Simulation summary

In experiments on unstrained YTaO4 (M' (modified monoclinic), P2/c), the highest zone-centre phonon is 818 cm⁻¹ (powder, Raman-active modes only, Raman spectroscopy). M'-yttrium tantalate (biaxially strained by -1% in the (100) plane) was studied in PBEsol (remark: without LO-TO splitting), where its ω_max(Γ) equals 803 cm-1.
Within r2SCAN, MoPt3 [I4/mmm] (remark: without LO-TO splitting) is found to have an ω_max(Γ) of 181 cm-1.
Within PBEsol, Ga4NP2Bi [Pmm2] (remark: without LO-TO splitting) is found to have an ω_max(Γ) of 421 cm-1.
Within r2SCAN+D3(BJ), monoclinic ruthenium diselenide [No. 12] (remark: without LO-TO splitting) is found to have an ω_max(Γ) of 327 cm-1.
Within LDA, tetragonal RuPt [No. 123] (lattice fixed to that of CoPt) (remark: without LO-TO splitting) is found to have an ω_max(Γ) of 288 cm-1.
Within SevenNet-0 (machine-learned potential), tetragonal SrIr2As2 [No. 139] (remark: without LO-TO splitting) is found to have an ω_max(Γ) of 220 cm-1.
Within r2SCAN, hexagonal ordered Sn0.5Ge0.25Si0.25 [No. 187] (remark: without LO-TO splitting) is found to have an ω_max(Γ) of 433 cm-1.
orthorhombic ordered Hf1.5Ti0.5Sn [No. 42] (lattice fixed to that of Hf3TiGe2) was studied in r2SCAN (remark: without LO-TO splitting), where its ω_max(Γ) equals 346 cm-1.
orthorhombic Hf2CoN [No. 63] was studied in r2SCAN (remark: without LO-TO splitting), where its ω_max(Γ) equals 488 cm-1.
monoclinic TiWGeSi3 [No. 5] was studied in PET-OMat-S (machine-learned potential) (remark: without LO-TO splitting), where its ω_max(Γ) equals 415 cm-1.
Within PET-OMat-S (machine-learned potential), WC-type zirconium monotelluride (biaxially strained by +2.4% in the (10-10) plane) (remark: without LO-TO splitting) is found to have an ω_max(Γ) of 192 cm-1.
Within r2SCAN, orthorhombic CsPSSe2 [No. 71] (remark: without LO-TO splitting) is found to have an ω_max(Γ) of 518 cm-1.
Within PBEsol, rhombohedral Mg2YN [No. 166] (remark: without LO-TO splitting) is found to have an ω_max(Γ) of 450 cm-1.
tetragonal ordered Sn0.3Si0.7 [No. 119] (+3% [110] uniaxial strain, lateral dimensions fixed) was studied in PBEsol (remark: without LO-TO splitting), where its ω_max(Γ) equals 442 cm-1.
orthorhombic TiIrCu [No. 63] (lattice fixed to that of ZrIrCu) was studied in PET-OMAD-S (machine-learned potential) (remark: without LO-TO splitting), where its ω_max(Γ) equals 228 cm-1.
Experimentally, unstrained BaRuO3 (9-layer polytype, R-3m) has a highest zone-centre phonon of 625 cm⁻¹ (single crystal, 300 K, Raman scattering). nine-layer rhombohedral barium ruthenate (uniaxial [0001] strain of +1.6%) was studied in PET-MAD-S 1.6 (machine-learned potential) (remark: without LO-TO splitting), where its ω_max(Γ) equals 606 cm-1.
Within r2SCAN, trigonal RbCu3OSe [No. 156] (remark: without LO-TO splitting) is found to have an ω_max(Γ) of 558 cm-1.
Within PBEsol, TaMn4Ru [F-43m] (+1% biaxial strain in the (111) plane) (remark: without LO-TO splitting) is found to have an ω_max(Γ) of 303 cm-1.
tetragonal V3Cu2 [No. 139] (pressure: 4 GPa) was studied in HSE06 (remark: without LO-TO splitting), where its ω_max(Γ) equals 330 cm-1.
Within PBEsol0, tetragonal ordered In0.2Ga0.4Al0.4Sb [No. 119] (remark: without LO-TO splitting) is found to have an ω_max(Γ) of 345 cm-1.
orthorhombic Pb3CdTe4 [No. 47] (under biaxial strain of +2% in the (001) plane, other dimensions fixed) was studied in GFN1-xTB (tight binding) (remark: without LO-TO splitting), where its ω_max(Γ) equals 150 cm-1.
trigonal ZnSnSeO6 [No. 149] (lattice fixed to that of CdSnSeO6) was studied in LDA (remark: without LO-TO splitting), where its ω_max(Γ) equals 617 cm-1.
Cd4ZnS4Se [R3m] (+1.2% biaxial strain in the (0001) plane) was studied in r2SCAN (remark: without LO-TO splitting), where its ω_max(Γ) equals 316 cm-1.
tetragonal SnSe3 [No. 123] was studied in r2SCAN (remark: without LO-TO splitting), where its ω_max(Γ) equals 171 cm-1.